Simulation summary

CsSmCdSe3 (Cmcm) / r2SCAN+rVV10 / E_form -1.61 eV/atom
wurtzite MgTe (P63mc) / r2SCAN+rVV10 / E_form -1.03 eV/atom; vs measured: formation enthalpy = -208 kJ/mol (powder, tabulated experimental enthalpy)
CuGe2As3 (Cc) / r2SCAN+rVV10 / E_form -0.06 eV/atom
Ag2GeTe2Se (Cc) / r²SCAN / E_form -0.13 eV/atom
Ga2Al4O9 (P-3c1) / r2SCANh / E_form -2.92 eV/atom
Cd2OS (I-42d) / HSE / E_form -0.86 eV/atom
Ti2BN (Cmcm) / r2SCAN+rVV10 / E_form -1.50 eV/atom
thulium cobaltite (Pnma) / r2SCAN+U / E_form -2.67 eV/atom
Te2SO7 (Pmn21) / r2SCAN+rVV10 / E_form -1.27 eV/atom
ordered Zr0.5Ti0.5C (R-3m) / r²SCAN / E_form -0.93 eV/atom
RbAgCl4 (C2/c) / r2SCAN+rVV10 / E_form -1.12 eV/atom
Ca3In2O6 (Pbam) / r²SCAN / E_form -2.58 eV/atom
Hf2TiO6 (P42/mnm) / r2SCAN0 / E_form -3.67 eV/atom
ordered In0.5Al0.5O (R-3m) / r²SCAN / E_form -2.39 eV/atom
CsBaBi2 (C2/m) / r²SCAN / E_form -0.73 eV/atom
InSiS3 (P-31m) / optB86b-vdW / E_form -0.63 eV/atom